Computed values

We ran Boltzmann equation in r²SCAN+U on ilmenite nickel titanium oxide (temperature: 300, grain: 1) and found that its r2SCAN+U BTE mode-averaged phonon linewidth normalized by frequency at 300 K is 2.00 % and its κ_C/(κ_P + κ_C) at T = 300 K (r2SCAN+U phonon BTE) is 4.00 %.

When ZnIn2Se4 in I-4 is calculated with r²SCAN+rVV10, the V/N is 27 A^3/atom. Experiment gives it a volume of 26.60 Å³/atom (diffraction).

We ran r²SCAN+rVV10 on orthorhombic BeClH in Cmc2₁ and found that its compression modulus is 21 GPa.

We ran the Boltzmann equation for a metal (on r²SCAN's electron-phonon coupling, with PBEsol's spin-orbit correction) on TaNb in Pm-3m (spin-orbit: if heavy) and found that its ρ_ph(300 K) from r2SCAN with any SOC correction is 17.31 micro-ohm cm, its lowest principal resistivity ρ_min at 300 K (phonon scattering only) is 17.31 micro-ohm cm, its resistivity anisotropy ρ_max/ρ_min is 1.00, its r2SCAN electron mean free path at 300 K, including any spin-orbit correction is 2.7 nm, its τ_Drude (300 K, r2SCAN, SOC-corrected where applicable) is 3.7 fs and its electrical resistivity of a square nanowire 8 nm wide at 300 K (r2SCAN, with any SOC correction) is 22.6 micro-ohm cm.

When monoclinic FNaNiO₄S in C2/c is calculated with r²SCAN+U, the net magnetization is 0.0 μB per atom.

We ran HSE06 on cubic GeIn₄Se₄ in Pa3̄ and found that its calculated VBM–CBM gap is 1.5 eV.

When diamond cubic silicon in Fd3̄m (temperature: 300) is calculated with r2SCAN, the lattice thermal conductivity κ_L in the c direction at 300 K from the phonon BTE with the r2SCAN functional is 162.91 W/(m K). As measured, Si (Fd-3m) has a thermal conductivity of 150 W/(m K) (bulk).

We ran strained cells' levels (r²SCAN, without spin-orbit coupling) on ilmenite-type CuO₃V in R3̄ and found that its hole deformation potential is 1.9 eV.

We ran r²SCAN+D4 on triclinic AsS₂Te in P1 and found that its lowest optical phonon frequency ω_opt(Γ) is 35 1/cm, its maximum zone-center phonon frequency with LO-TO splitting is 381 1/cm and its out-of-plane static dielectric constant is 6.19.

We ran r2SCAN on the monoclinic C₃Lu₂Mo₂ (101̄) surface in C2/m and found that its surface energy is 2.2 J/m2.

We ran r2SCAN on the trigonal Al₂F₉In (101̄4) surface in P3̄c1 and found that its surface energy is 1.0 J/m2.

We ran r²SCAN+U on orthorhombic ordered W₀.₅Mo₀.₅O₂ in Cmmm and found that its G is 100 GPa and its E is 261 GPa.

We ran r²SCAN+rVV10 on monoclinic SSiTe in P2₁/c and found that its net magnetization is 0.0 μB per atom.

We ran r2SCAN on orthorhombic Ca₂LaSi₄ in Immm and found that its V/N is 23 A^3/atom.

We ran r2SCAN on monoclinic thulium niobate (TmNbO₄) in C2/c and found that its κ_L along a at 300 K (BTE, r2SCAN) is 5.73 W/(m K), its BTE-calculated b-direction phonon thermal conductivity κ_ph at 300 K in r2SCAN is 4.25 W/(m K), its lattice thermal conductivity κ_L in the c direction at 300 K from the phonon BTE with the r2SCAN functional is 5.52 W/(m K), its phonon mean free path at 50% cumulative lattice thermal conductivity at 300 K (BTE, r2SCAN) is 20.6 nm, its lattice contribution to the thermal conductivity at 300 K (directional average, single isotope per element, r2SCAN + BTE) is 5.20 W/(m K) and its proportion of heat-carrying phonon scattering due to four-phonon interactions in an r2SCAN BTE calculation at 300 K is 6.5 %.

We ran r2SCAN on tetragonal Fe₃Rh in P4/mmm and found that its density is 8.90 g/cm3, its E_hull (compound itself excluded from the hull) is 12 meV per atom, its cohesive energy of the solid is 5.01 eV atom⁻¹ and its density of states at the Fermi level is 0.31 per eV per atom.

When the trigonal Al₂NOTi₄ (101̄1) surface in P3̄m1 is calculated with r2SCAN, the surface energy is 1.8 J/m2.

When CaFe4Sb12 in Im-3 is calculated with r²SCAN+DMFT at 600 K with no U on the anions and a fixed double counting, the DMFT-calculated visible light transmission (VLT) through a 10 nm metal layer is 12 %, the paramagnetic gap from the DMFT optics calculation is 0.0 eV, the conductivity spectral weight from 0 to 0.5 eV in DMFT, normalised to its band-theory value is 76 %, the α(5000 nm) from DMFT is 14.3 per μm, the DMFT reflectance at 5000 nm is 71 % and the DMFT solar absorptance of a flat surface is 44.1 %. Experimentally, it has a band gap of 0 eV (filled skutterudite, a metal, no gap).

We ran a photodiode's simulation (drift-diffusion, with HSE06's gap and AMSET on r²SCAN's bands) on rhombohedral BiLaO₃ in R3c and found that its photodetector bandwidth is 1.18 GHz, its bandwidth-efficiency product is 1.18 GHz, its saturation photocurrent density is 267.8 A/cm² and its QE at 213 nm is 100 %.

When tetragonal AlFe₄Si₃ in P4/mmm is calculated with r2SCAN, the heat of formation is -0.3 eV atom⁻¹.

When the orthorhombic Al₁₀LuOs₂ (110) surface in Cmcm is calculated with r2SCAN, the surface energy is 1.6 J/m2.

When the monoclinic PtSr₂Zn₃ (001) surface in Cm is calculated with r2SCAN, the surface energy is 0.5 J/m2.

When monoclinic HfSe₆Ta₂ in C2/m is calculated with r2SCAN, the calculated VBM–CBM gap is 0.0 eV.

We ran HSE06, on the structure from r²SCAN+U, of the electrons alone, at long wavelengths on monoclinic CaCrLaO₆V in Pc and found that its birefringence is 0.068 and its refractive index n is 2.292.

When tetragonal B₂Fe₅Si in I4/mcm is calculated with r²SCAN, from the optical spectrum, the plasma frequency of the Drude term is 4.01 eV.

When monoclinic Li₅NbO₅ in C2/m is calculated with r2SCAN, the heat of formation is -2.5 eV atom⁻¹.

We ran DD-RSH-CAM with spin-orbit coupling on monoclinic IO₇VZn₂ in Pc and found that its calculated VBM–CBM gap is 5.7 eV.

When tetragonal BaO₁₂Sr₃Ti₄ in P4/mmm (gap: own, wavelength: 589, thickness: 500) is calculated with r²SCAN with independent particles and r²SCANh's gap, the difference in optical absorption threshold between polarizations is 0.01 eV, the linear absorption coefficient at a wavelength of 589 nm is 0.00 per μm, the theoretical maximum solar cell efficiency for a film 500 nm thick is 1.6 %, the electronic contribution to the relative permittivity at the independent-particle level is 5.17 and the V_d is 15.7.

When the (01-2) surface of Y4Zr3O12 in P1 is calculated with r2SCAN, the surface energy is 1.1 J/m2.

We ran r²SCAN+rVV10 on monoclinic tin(II) tetrachloroaluminate (Al₂SnCl₈) in C2/c and found that its V/N is 28 A^3/atom.

When chalcopyrite CaGeN₂ is calculated with HSE06, the calculated lowest direct bandgap is 4.03 eV and the calculated E_g (with SOC) is 4.03 eV.

We ran r2SCAN on rhombohedral BPSi₂ in R3m and found that its V/N is 16 A^3/atom.